compound  space group  theory  remark  calculated band gap [eV]  experiment
Cr1 O4 Zn1  Cmcm  HSE06  -  3.4  -
B2 N4 Sr3  Pm-3m  G0W0 with spin-orbit coupling  -  3.7  -
PbMg7Cd8Te8Se8  P1  HSEsol  -  2.2  -
Cu1 La2 Na1 O16 W4  P1  HSE06  -  3.0  -
LaPdBi2  P4/nmm  HSE06  -  0.0  -
Ag2 B1 In1 S4  I-4  HSE06  -  2.2  -
Cu2 Si1 Te4 Zn1  I-42m  HSE06+D3  -  1.2  band gap = 1.47 eV (stannite, 300 K, direct)
Fe1 In31 O32  I4mm  HSEsol  -  1.6  -
Mo1 Te2  P6₃/mmc  HSE06+D3  -  0.9  band gap = 1.0 eV (2H, bulk, indirect)
spinel CdGa₂O₄  Fd-3m  HSE06  -  3.4  band gap = 3.5 eV (powder, diffuse reflectance)
Ag1 Ba1 F1 S1  P4/nmm  HSE06  -  2.5  -
Cd3 Mg2 S5  I-4m2  r²SCAN+rVV10  -  2.3  -
Ge1 Pd1 S1  Pca2₁  r²SCAN+rVV10  -  0.3  -
C2 Na1 O6 Pr1  Pmc2₁  HSE06  4f levels left out  6.6  -
Ga1 In1 Te3  Cc  DD-RSH-CAM with spin-orbit coupling  -  1.3  -
O7 Sm2 Ti2  Fd-3m  r2SCAN  4f levels left out  3.3  optical gap = 3.8 eV (pyrochlore, powder, 298 K, direct, UV-visible absorption Tauc plot)
Ga2 Mg1 Zr1  P4/mmm  r2SCAN  -  0.0  -
PbP7  P21/c  HSE06  -  1.3  -
B1 O3 Tl1  R-3c  HSE06  -  2.3  -
Ge1 Hg3 Mg8 S12  P1  r²SCANh  -  1.8  -
Ag1 Al1 Te4 Zn2  I-42m  an optimally tuned hybrid with spin-orbit coupling  -  2.2  -
β-TeO2  Pbca  HSE06  -  3.3  optical gap = 3.7 eV (optical absorption)
Hf₂AlN MAX phase  -  HSE06  -  0.0  -
Au4 Ba5 Mg4  C2/m  r2SCAN  -  0.0  -